First-principles data

mBJ gives CSiO4 (space group I4_1md) (+2.4% [110] uniaxial strain, lateral dimensions fixed) an electron effective mass m* of 0.48 m_e. rigid-ion Morse (force field) gives tetragonal rutile stannic oxide (+1.6% [001] uniaxial strain) a volume per atom of 12.1 A^3/atom. Experimentally, unstrained SnO2 (P42/mnm) has a volume of 11.91 Å³/atom (diffraction).